r2SCAN predicts that Cs$_{19}$K$_5$Sn$_{24}$ (space group F$\bar{4}$3m) has a magnetic moment of 0.00 μB/atom.

r2SCAN+U predicts that V2O3F (space group P21) has a formation energy of -2.64 eV/atom.

PBE gives RbTl$_2$I$_3$ (space group Fmmm) a formation energy of -0.91 eV/atom.

PBE gives NaHg$_4$Sb$_3$ (space group R$\bar{3}$m) a formation energy of -0.03 eV/atom.

PBE gives ScNi$_2$Si$_5$ (space group Cmmm) a magnetic moment of 0.00 μB/atom.

r2SCAN+rVV10 gives BiMgO$_2$Cl (space group Amm2) a density of 5.91 g/cm³ and a cohesive energy of 4.28 eV/atom.

PBE predicts that ordered Cs$_{2.5}$K$_{0.5}$S (space group I4/mcm) has a magnetic moment of 0.00 μB/atom.

r2SCAN gives Li$_9$BN$_4$ (space group C2/m) a volume of 10.0 Å³/atom.

r2SCAN predicts that Hf$_3$Co$_2$Ni$_2$Si$_4$ (space group Imm2) has a density of 9.70 g/cm³, an energy above competing phases of 5 meV/atom, a cohesive energy of 5.95 eV/atom and a states at Fermi level of 0.36 per eV per atom.

r2SCAN predicts that KRhF$_7$ (space group R3) has a formation energy of -1.77 eV/atom.

r2SCAN+rVV10 predicts that ThPtC6 (space group P6/mmm) has a density of 8.60 g/cm³, a cohesive energy of 7.55 eV/atom and a states at Fermi level of 0.499 per eV per atom.

r2SCAN+U gives NaVSi$_2$O$_6$ (space group Pbcn) a density of 3.50 g/cm³ and an energy above competing phases of 13 meV/atom.

r2SCAN gives Cs$_2$Os$_2$O$_9$ (space group R$\bar{3}$m) a density of 4.87 g/cm³, an energy above competing phases of 51 meV/atom and a cohesive energy of 4.59 eV/atom.

PBE predicts that SrP$_2$N$_4$ (space group P6$_3$22) has a magnetic moment of 0.00 μB/atom.

Experiment gives BeSO4 (I-4) a volume of 11.59 Å³/atom (diffraction). r2SCAN gives BeSO$_4$ (space group Pc) a volume of 11.5 Å³/atom.

r2SCAN predicts that PmH$_3$ (space group Fm$\bar{3}$m) has a density of 6.40 g/cm³, an energy above competing phases of 56 meV/atom and a states at Fermi level of 0.05 per eV per atom.

r2SCAN predicts that NiO(OH) (space group C2/c) has a magnetic moment of 0.00 μB/atom.

r2SCAN predicts that Cs$_3$InH$_6$ (space group I4/m) has a volume of 21.3 Å³/atom.

r2SCAN predicts that PmRe$_4$Si$_2$ (space group Cmmm) has a formation energy of -0.48 eV/atom.

r2SCAN+U+rVV10 gives Cs2CrCl6 (space group Fm-3m) a calculated least direct gap of 0.40 eV.

r2SCAN predicts that LiBa$_5$Nb$_4$O$_{15}$ (space group R$\bar{3}$m) has a formation energy of -3.14 eV/atom.

r2SCAN+U+rVV10 gives K$_3$MnBr$_5$ (space group P6$_3$/mcm) a largest atomic moment of 4.59 μB, a magnetisation of 0.00 T and a lead of parallel spins over the best other order of -1 meV per magnetic atom.

r2SCAN gives Li$_2$PaAs$_2$ (space group P$\bar{3}$m1) a volume of 21.5 Å³/atom.

PBEsol predicts that Mg3Be2Zr2N6 (space group R-3m) has a calculated least direct gap of 1.78 eV.